{"compound": "KAlTe2", "space_group": "Cccm", "method": "DFT-HSE06", "computed smallest direct gap [eV]": 2.660, "energy relative to the C2/c phase [meV per atom]": 35.30}
{"compound": "MnAuNiAl", "space_group": "Pmmm", "method": "DFT-PBEsol", "remark": "not the ground state", "bulk modulus B [GPa]": 163}
{"compound": "Sr2ZrAu3Sb4", "space_group": "P-4m2", "system": "on the lattice of Sr2ZrPd3Sb4", "method": "DFT-r2SCAN", "elastic stiffness coefficient c33 [GPa]": 134.6, "elastic stiffness coefficient c44 [GPa]": 14.09, "Hill-averaged Poisson ratio": 0.424}
{"compound": "VCoGe₂", "space_group": "P4/nmm", "method": "DFT-r2SCAN", "unit cell dimension a [Å]": 3.630, "unit-cell edge length c [Å]": 8.161, "density ρ [g/cc]": 7.879, "average nearest-neighbour interatomic distance [Å]": 2.466, "shortest center-to-vertex distance in the Co coordination polyhedron [Å]": 2.320, "maximum distance from Co to its first-shell neighbors [Å]": 2.792}
{"compound": "MnCuCoAl", "space_group": "F4̄3m", "method": "DFT-PBEsol", "average volume per atom [Å3/atom]": 11.8}
{"compound": "Zr₄N₂O₅", "space_group": "I4cm", "system": "-2% biaxial strain in the (110) plane", "method": "r2SCAN+rVV10", "computed smallest direct gap [eV]": 2.831}
{"compound": "Cs₂Se₅", "space_group": "C2/m", "method": "PET-OMAD-S (machine-learned potential)", "remark": "without LO-TO splitting", "highest Γ-point phonon frequency [cm⁻¹]": 257}
{"compound": "C₄Br₄S₃", "space_group": "P1̄", "system": "+0.75% biaxial strain in the (010) plane", "method": "rVV10", "remark": "doubtful", "effective mass of electrons [m₀]": 1.49}
{"compound": "Fe₂Pt₇", "space_group": "P3̄1m", "system": "+1.5% uniaxial strain along [0001], other dimensions held", "method": "WC", "DOS within ~0.2 eV of E_F [states/eV per atom]": 0.903, "electron spin polarization in an energy window around E_F [%]": -23.50, "largest local magnetic moment (spin contribution) [μ_B]": 3.206}
{"compound": "CH₄N₂S", "space_group": "P2₁2₁2", "method": "rVV10", "effective mass of electrons [m₀]": 1.21}
{"compound": "Rb₂SrF₂I₂", "space_group": "I4/mmm", "method": "DFT-r2SCAN", "direction-averaged hole mass m_h (harmonic mean) [m₀]": 1.157, "arithmetic mean of the Voigt and Reuss shear moduli [GPa]": 12.67, "Hill Young's modulus E_H [GPa]": 31.28, "elastic stiffness coefficient c11 [GPa]": 51.90, "elastic stiffness coefficient c12 [GPa]": 21.49}
{"compound": "ScNbRuIn", "space_group": "P4mm", "system": "+0.8% uniaxial strain along [100]", "method": "DFT-r2SCAN", "unit-cell edge length c [Å]": 7.836, "density ρ [g/cc]": 7.827, "average nearest-neighbour interatomic distance [Å]": 2.807, "shortest center-to-vertex distance in the Nb coordination polyhedron [Å]": 2.687, "maximum distance from Nb to its first-shell neighbors [Å]": 2.687, "mean transverse normal strain [%]": -0.232}
{"compound": "Nb₄Co₃PtSi₈", "space_group": "I4̄2m", "method": "DFT-PBEsol", "average volume per atom [Å3/atom]": 13.9}
{"compound": "SiO₂", "space_group": "Cc", "system": "+0.75% biaxial strain in the (001) plane", "method": "MACE-MPA-0 (machine-learned potential)", "average volume per atom [Å3/atom]": 16.1, "experiment": "unstrained SiO2 (Cc): volume = 14.74 Å³/atom (diffraction)"}
{"compound": "Ga₅Sb₃N₅As₃", "space_group": "Pm", "method": "r2SCAN-L", "DOS within ~0.4 eV of E_F [states/eV per atom]": 0.232}
{"compound": "C₆H₂F₄", "space_group": "P2₁/c", "method": "r2SCAN+D3(BJ)", "remark": "without LO-TO splitting", "highest Γ-point phonon frequency [cm⁻¹]": 3233}